Formula; Space group; System; Theory; Remark; Volume [Å³ per atom]; measured
MnPd; P4/mmm; -; MACE-MPA-0 (machine-learned potential); doubtful: it relaxed to a cell whose proportions differ from the given one's by over 8%; 15.2; volume = 14.84 Å³/atom (diffraction)
Sn3RhIr2Mg3; P-62m; -; PET-OMAD-S (machine-learned potential); -; 17.5; -
GaZn2Pd4Mg; P4/mmm; -; BLYP; -; 15.7; -
Zn4MgSe2STe2; Cm; -; DFT-HSE06; -; 25.4; -
Sn3S5Se; P31m; (0001) in-plane biaxial strain of +1.5%; HSE06+D3(BJ); -; 22.6; -
Ag2TeI4; I4/m; -1.6% biaxial strain in the (100) plane; DFT-HSE06; -; 38.5; -
In4NiRh2; I4/mmm; -; optB86b-vdW; -; 18.2; -
Cd5ZnTe3SSe2; Cm; -; DFT-r2SCAN; -; 30.2; -
InRu3Nb2; P4/mmm; -; HISS+SOC; -; 15.6; -
AlV2; Cmcm; at 9 GPa; BLYP; -; 13.8; -
Rh2CaGe2; I4/mmm; -; r2SCAN-L; -; 18.1; -
BeZn3Te4; P-4m2; -; DFT-r2SCAN; -; 27.0; -